CrNbO₄ [Pbcn] by DFT (r2SCAN) => bulk modulus 244 GPa [lab value: CrNbO4 (alloy, P42/mnm): bulk modulus = 180 GPa]
Sc5Zn2Sb [I4/mcm] by r2SCAN+rVV10 => density 4.73 g/cm³, energy above competing phases 15 meV/atom, cohesive energy 3.94 eV/atom, states at Fermi level 0.70 per eV per atom
Gd4Co3Ga16 [P4/mmm], (001) surface by PET-MAD, on structures that it relaxed and DFT didn't (remark: on the CoGa4 side of (001), nearest to Co) => barrier to splitting gaseous H2 by a learned potential, which relaxed the structures 0.24 eV, transition-state energy for splitting H2 by a learned potential, which relaxed the structures 0.24 eV
kesterite Ag₂ZnGeS₄ [I4̄] by DD-RSH-CAM with spin-orbit coupling => calculated band gap 2.66 eV [lab value: Ag2ZnGeS4 (phase not stated): band gap = 2.5 eV (powder)]
MnSn2Te4 [R-3m] by r2SCAN+rVV10 => volume 29.8 Å³/atom
Hf₂NbMn₈Al [P3m1] by DFT (r2SCAN) => formation energy -0.13 eV/atom
(201̄)-oriented BiTeSe₄ surface [P2/m] by r2SCAN+rVV10 => surface energy 0.24 J/m2
Sr2GeO4 [P21/c] by G0W0@r2SCAN => calculated band gap by G0W0 6.50 eV